{"formula": "intermetallic DyFeCo4", "sg": "P-6m2", "case": "biaxially strained by +0.5% in the (0001) plane", "xc": "PBEsol", "volume per atom [Å³ per atom]": 13}
{"formula": "intermetallic LiPtIn2", "sg": "Fm-3m", "xc": "MACE-MPA-0 (machine-learned potential)", "volume per atom [Å³ per atom]": 18}
{"formula": "tin lead silicide (Sn2PbSi)", "sg": "R3m", "xc": "PET-OMat-S (machine-learned potential)", "volume per atom [Å³ per atom]": 34}
{"formula": "titanium molybdenum nitride (TiMoN2)", "sg": "P-6", "xc": "PET-OMat-S (machine-learned potential)", "volume per atom [Å³ per atom]": 11}
{"formula": "nickel silicide (NiSi)", "sg": "Pmmn", "experiment": "NiSi (Pnma): volume = 12.10 Å³/atom (diffraction)", "xc": "rev-vdW-DF2", "remark": "doubtful: it relaxed to a cell whose proportions differ from the given one's by over 8%", "volume per atom [Å³ per atom]": 12}
{"formula": "intermetallic MgNd6MnCo", "sg": "Immm", "xc": "PBE", "volume per atom [Å³ per atom]": 29}
{"formula": "Hg6STe5", "sg": "P-4m2", "xc": "PBEsol", "volume per atom [Å³ per atom]": 33}
{"formula": "intermetallic LiRuGa2", "sg": "Fm-3m", "experiment": "volume = 14.03 Å³/atom (diffraction)", "xc": "PBE", "volume per atom [Å³ per atom]": 14}
{"formula": "MgCd2", "sg": "C2/m", "xc": "MACE-MPA-0 (machine-learned potential)", "volume per atom [Å³ per atom]": 22}
{"formula": "magnesium cadmium zinc oxide (MgCd2ZnO4)", "sg": "P3m1", "case": "biaxially strained by -1.5% in the (0001) plane", "xc": "MACE-MPA-0+D3(BJ) (machine-learned potential)", "volume per atom [Å³ per atom]": 14}
{"formula": "Ag4SbAs", "sg": "P4mm", "case": "uniaxial strain ∥ [100]: +3%", "xc": "PBE", "volume per atom [Å³ per atom]": 21}
{"formula": "intermetallic RhCoPt2", "sg": "C2/m", "case": "uniaxial strain ∥ [001]: +2%", "xc": "SevenNet-l3i5 (machine-learned potential)", "volume per atom [Å³ per atom]": 15}
{"formula": "zirconium titanium niobium nitride (ZrTiNb2N4)", "sg": "C2/m", "case": "uniaxial strain ∥ [100]: -1%", "xc": "MACE-MPA-0 (machine-learned potential)", "volume per atom [Å³ per atom]": 11}
{"formula": "Hg4ZnS2Te3", "sg": "R3m", "xc": "PET-OMat-S (machine-learned potential)", "volume per atom [Å³ per atom]": 31}
{"formula": "Cs2SeBr6", "sg": "Fm-3m", "xc": "PET-OMAD-S (machine-learned potential)", "volume per atom [Å³ per atom]": 34}
{"formula": "hafnium zirconium titanium oxide (Hf2ZrTiO8)", "sg": "P-42m", "case": "uniaxial strain ∥ [100]: +0.8%", "xc": "PBE", "volume per atom [Å³ per atom]": 11}